Calculated properties

In experiments on Nb2O5 (C2/c), the volume is 11.91 Å³/atom (diffraction). According to r²SCAN, niobia (Nb2O5) in C2 has a volume of 11.3 Å³/atom.
At the r²SCAN level, La2Pd2In in P4/mbm shows a volume of 24.9 Å³/atom.
According to Boltzmann equation in the hybrid HSE06, MgVO3 in Cmcm (temperature: 300) (remark: without scattering by spins) has a mean lattice thermal conductivity at 300 K by the Boltzmann equation in HSE06 of 15.21 W/(m K), a lattice thermal conductivity in its worst direction at 300 K by the Boltzmann equation in HSE06 of 12.79 W/(m K) and a ratio of the best direction's lattice thermal conductivity to the worst's at 300 K by the Boltzmann equation in HSE06 of 1.31.
According to r²SCAN+rVV10, MgCdGe2As4 in I-4 has a density of 4.90 g/cm³, an energy above competing phases of 6 meV/atom and a cohesive energy of 3.18 eV/atom.